Simulation summary

Task: estimate the GGA-PBEsol result for CoPtPdNi5 in P4/mmm, No. 123.
Answer: magnetic moment 0.68 μB/atom

Q: What does HSE give for Co7Pd2Ni in P3m1 (remark: doubtful: it includes the strain energy of another functional's geometry)?
A: The formation energy is -0.06 eV/atom.

Q: What does GGA-PBEsol give for a neutral vacant Pb site (Va_Pb) (next to 3 S and 3 Se) in Mg2Pb3S4Se in C2/m, No. 12 (30-atom cell, from the pure elements)?
A: The formation energy is 1.82 eV.

Q: What does optPBE-vdW give for chalcopyrite zinc germanium diphosphide?
A: The computed widest gap near the Fermi level is 1.260 eV and the computed gap between filled and empty levels is 1.260 eV.
Experiment gives it a band gap of 2.05 eV (experimental pseudodirect gap quoted from Landolt-Börnstein).

Q: What does GGA-PBEsol give for a (001) slab of ZrTi3Nb3 (about 15 Å thick (on the ordered crystal's own axes))?
A: The work function is 3.41 eV.

Q: What does MACE-MPA-0 (machine-learned potential) give for V5Mo4Rh in P4/mmm, No. 123?
A: The lowest optical phonon at the zone centre (negative if imaginary) is 51.86 cm⁻¹.

Q: What does HSE give for a Sb atom occupying a Bi lattice site (Sb_Bi) in LiSc2BiO6 in R3, No. 146 (25% Sb)?
A: The lattice constant a is 5.338 Å, the lattice constant c is 14.54 Å, the mean distance from the doped site to its 6 nearest neighbours is 1.991 Å and the change in volume per atom is -1.038 %.

Q: What does vdW-DF2 give for an Au3GeSb(010) slab in P-1, No. 2 (18.7 Å film) (remark: doubtful)?
A: The density of states within about 0.2 eV of the Fermi level is 0.384 states/eV per atom.

Q: What does SevenNet-l3i5 (machine-learned potential) give for MgTa4Rh5 in P4/mmm, No. 123?
A: The formation energy is -0.54 eV/atom.

Task: estimate the r²SCAN+D3(BJ)-ATM result for a Cs3H2F(001) slab in Immm, No. 71 (19.6 Å film).
Answer: electron affinity 0.46 eV

Q: What does HSE give for a TaAuAg(110) slab in P4/nmm, No. 129 (6.0 Å film)?
A: The density of states within about 0.2 eV of the Fermi level is 0.348 states/eV per atom.

Task: estimate the PBEsol+DMFT result for Nb3CAs in Cmcm, No. 63.
Answer: largest lasting moment of a d shell in the paramagnet 0.103 μB, largest instantaneous moment of a d shell 1.709 μB and mass enhancement of the quasiparticles 1.089

Task: estimate the r²SCAN+SOC result for a neutral Ru antisite on the Zr site (Ru_Zr) in ZrNbRu2 in P4/mmm, No. 123 (32-atom cell).
Answer: density of states within about 0.4 eV of the Fermi level 0.651 states/eV per atom

Q: What does PET-MAD-S 1.6 (machine-learned potential) give for Ca4BiTe2I in I4/mmm, No. 139?
A: The elastic constant C44 is 17.07 GPa, the Poisson's ratio (Hill average) is 0.236, the longitudinal speed of sound in a polycrystal is 3.768 km/s, the transverse speed of sound in a polycrystal is 2.215 km/s and the elastic Debye temperature is 226.7 K.

Q: What does PET-MAD-S 1.6 (machine-learned potential) give for a neutral Sc antisite on the Sn site (Sc_Sn) (site 2 of 2) in ScCoSn4 in Fmmm, No. 69 (24-atom cell, from the pure elements)?
A: The formation energy is -1.20 eV.

Q: What does LDA give for W3Mo2S7Se3 in Cm, No. 8 (remark: doubtful: it includes the strain energy of another functional's geometry)?
A: The formation energy is -0.92 eV/atom.